DFT (PBEsol) run on MnFePdPt [Pmm2] (remark: not the ground state) finished: volume = 14 A^3/atom
PET-MAD-S 1.6 (machine-learned potential) run on AlB2-type zirconium diboride, -2.4% biaxial strain in the (0001) plane finished: volume = 10 A^3/atom; vs measured: unstrained ZrB2 (P6/mmm): volume 10.18 Å³/atom (diffraction)
DFT (PBEsol) run on Mg4SeTe3 [I-42m] finished: electron effective mass m* = 0.19 m₀
revPBE run on SnSb2S2Te2, sheet, -1% biaxial strain in its plane finished: strain energy = 0.861 meV/atom, avg. in-plane σ_2D (tension > 0) = -0.557 N/m
SevenNet-l3i5 (machine-learned potential) run on Co2Li11 [I-43m] (remark: not the ground state) finished: volume = 16 A^3/atom
vdW-DF-C09 run on Ag4CuAuIn2 [Pmm2], on the lattice of Ag4CuNiIn2 finished: DOS near E_F (about ±0.2 eV) = 0.295 states/eV per atom
rev-vdW-DF2 run on AlB2N3 [Fmm2] finished: enthalpy of formation = -1.2 eV/atom
DFT-LDA run on ScSb3Se2Te4 [R3m] finished: enthalpy of formation = -0.5 eV/atom
SCAN run on W2Ti2Si3Ge [Pmm2], +2% biaxial strain in the (010) plane, other dimensions held finished: calculated VBM–CBM gap = 0.0 eV
vdW-DF-C09 run on beta-Bi2Pd finished: volume = 25 A^3/atom; vs measured: volume 24.46 Å³/atom (diffraction)
DFT (PBE) run on Ti2SiGe [Pmmm] finished: cell parameter a = 3.666 Å, b-axis length = 3.792 Å, cell parameter along the c axis = 4.444 Å, density ρ = 5.281 g/cc, average distance from each atom to its closest neighbor = 2.637 Å, distance from titanium to the closest atom in its first coordination shell = 2.637 Å
rSCAN run on CoCuSi2 [Pmc21], +2.25% biaxial strain in the (001) plane finished: calculated VBM–CBM gap = 0.0 eV
optB88-vdW run on W3MoS8 [Imm2] finished: calculated direct gap E_g,dir = 1.589 eV; vs measured: Mo0.25W0.75S2 (alloy, P63/mmc): optical gap 1.9 eV (1 layer, reflectance contrast at room temperature)
MACE-MPA-0 (machine-learned potential) run on TaSTe [F-43m] finished: volume = 25 A^3/atom
DFT (PBE) run on PdZnAl4 [I422] finished: DOS near E_F (about ±0.2 eV) = 0.365 states/eV per atom
GW (G0W0@PBEsol) run on Mg3ZnO4 [Pm-3m], +1.5% shear strain between [001] and [110] finished: calculated VBM–CBM gap = 4.5 eV